Simulation summary

trigonal BaSi2, P = 0.5 GPa | PET-OMAD-S (machine-learned potential) | incompressibility: 54 GPa [expt.: BaSi2 (Pnma): bulk modulus 27.94 GPa (powder, high-pressure X-ray diffraction)]
Ge2InO7Y (C2), under biaxial strain of -1% in the (001) plane | LDA | calculated energy band gap: 2.97 eV
B2CLuNi2 (I4/mmm), [001] axis strained uniaxially by +0.5% | r2SCAN | calculated energy band gap: 0.00 eV [expt.: unstrained B2CLuNi2 (I4/mmm): band gap 0 eV (a metal, no gap)]
MoN (P-62m) | PBEsol | product of resistivity and electron mean free path along the c direction: 7.867 10⁻¹⁶ Ω m²
CdPb2SSe2 (P-3m1) | TPSSh | calculated energy band gap: 1.04 eV
B4Ba2CuIr2Rh (C222) | PET-OMat-S (machine-learned potential) | cell volume per atom: 17.5 A^3/atom
HfSe2Te2Zr (P-3m1), under biaxial strain of +0.5% in the (0001) plane | HSE12 | electronic density of states near the Fermi level (within about 0.2 eV): 0.131 states/eV per atom
ordered Ga0.5Al0.5N (I-42d), biaxially strained by -2.25% in the (001) plane, cell otherwise fixed | mTASK | calculated energy band gap: 4.54 eV
AlFe3 (Fm-3m), under biaxial strain of +2% in the (001) plane | HSE12s | calculated energy band gap: 0.00 eV [expt.: unstrained AlFe3 (Fm-3m): band gap 0 eV (metallic, no gap)]
Na2ZnSiSe4 (I-4) | r2SCAN | effective mass of electrons: 0.25 mₑ
Co2PtSc (P4/mmm), P = 10 GPa | PBEsol (remark: doubtful: it relaxed to a cell whose proportions differ from the given one's by over 8%) | net spin moment: 0.63 μB per atom
BaCsP (P4/nmm) | r2SCAN | cell volume per atom: 43.7 A^3/atom
Bi2CuO6V (C2/m) | PBEsol | cell volume per atom: 12.2 A^3/atom
AcCuO6Te (P312) | PBEsol+SOC | largest on-site spin moment: 0.886 μ_B | largest orbital moment magnitude on any atom: 0.080 μ_B
CaSr3S4 (P4/mmm) | r2SCAN | C13: 19.78 GPa | C33: 123.3 GPa | C44: 29.05 GPa | Poisson's ratio (Voigt–Reuss–Hill average): 0.224 | vL (polycrystal): 5.529 km s⁻¹ | isotropic aggregate VS: 3.297 km s⁻¹
W3Zn (Pm-3n) | BEEF-vdW | electronic density of states near the Fermi level (within about 0.2 eV): 0.415 states/eV per atom
Pt2SiZn2 (P-3m1) | HSE06 | electronic density of states near the Fermi level (within about 0.2 eV): 0.259 states/eV per atom
N2O (Pnma) | PET-OMAD-S+D3(BJ) (machine-learned potential) | lowest zone-center optical phonon frequency (negative if imaginary): -75.73 cm⁻¹
BiSSbSe2 (P3m1) | rVV10 (remark: without LO-TO splitting) | maximum zone-center phonon frequency (no LO-TO splitting): 211 cm⁻¹
Cu2HgS3SeSi (Cm) | PET-MAD-S 1.6 (machine-learned potential) | incompressibility: 70 GPa
GeLuTe3 (P-31m) | r2SCAN+D3(BJ) | formation energy per atom: -0.83 eV per atom
Ge3Si2Sn (Cm), under biaxial strain of -1% in the (001) plane | LC-ωPBE | calculated energy band gap: 4.92 eV
C2HfTa2V (Pm) | PET-OMAD-S (machine-learned potential) (remark: doubtful: the cell is unstable against strain in DFT) | incompressibility: 197 GPa
Sr2Pd2Ag (Immm), +0.75% shear strain between [010] and [100] | HSE06 | electronic density of states near the Fermi level (within about 0.2 eV): 0.270 states/eV per atom | strain-induced change in total energy: 0.146 meV per atom | shear stress: 0.251 GPa
AsAuCaSr (F-43m), at the lattice parameters of SrCaAuSb | evGW0@r2SCAN | calculated energy band gap: 0.73 eV
RuCoAl2 (Fm-3m) | r2SCAN | λep: 0.119 | conduction-electron mean free path at 300 K: 32.89 nm
In5NP4 (R3m), [0001] axis strained uniaxially by -1.5% | PBEsol | lowest zone-center optical phonon frequency (negative if imaginary): 35.70 cm⁻¹
Sc2HfCu2 (P-3m1) | PBEsol | formation energy per atom: -0.01 eV per atom
Au4BNi2Ti2 (I4/mmm) | HISS | electronic density of states near the Fermi level (within about 0.2 eV): 0.361 states/eV per atom | spin polarization near EF: 0.64 % | largest on-site spin moment: 1.536 μ_B
In2Ga5P7 (I-4m2) | PBEsol | formation energy per atom: -0.33 eV per atom
Al4P3As (Pmm2) | PBEsol | static εr: 10.8
CuGaScTi (P4mm) | HSE06 | cell volume per atom: 16.5 A^3/atom